At the r²SCAN+rVV10 level, beta-Na2S2 (P63/mmc) shows an average volume per atom of 21 A^3/atom. In experiments on Na2S2 (R-3m), the volume is 26.23 Å³/atom (diffraction).
According to r²SCAN+rVV10, CaGeTe2 (P4/mmm) has an average volume per atom of 29 A^3/atom.
At the DFT-r2SCAN level, AlSiP (R3m) shows an average volume per atom of 21 A^3/atom.
According to DFT-r2SCAN, Zr2AlN (P63/mmc) has an average volume per atom of 16 A^3/atom.
According to DFT-r2SCAN, SrCaMgP2 (P3m1) has an average volume per atom of 26 A^3/atom.
At the DFT-r2SCAN level, Hf2Co3Ni4 (C2/m) shows an average volume per atom of 13 A^3/atom.
According to DFT-r2SCAN, Ni3Pd7 (C2/m) has an average volume per atom of 14 A^3/atom.
At the DFT-r2SCAN level, YMn4P2 (P42/mnm) shows an average volume per atom of 15 A^3/atom.
At the DFT-r2SCAN level, FeCoSi (Pnma) shows an average volume per atom of 11 A^3/atom.
At the DFT-r2SCAN level, potassium strontium carbonate fluoride (KSr(CO3)F) (P-6m2) shows an average volume per atom of 16 A^3/atom. Measurements on KSr(CO3)F (P-6m2) find a volume of 16.07 Å³/atom (293 K, diffraction).
According to DFT-r2SCAN, Y3Ni2Zn9 (Immm) has an average volume per atom of 17 A^3/atom.
At the r²SCAN+rVV10 level, MgHg4Te5 (I-4m2) shows an average volume per atom of 34 A^3/atom.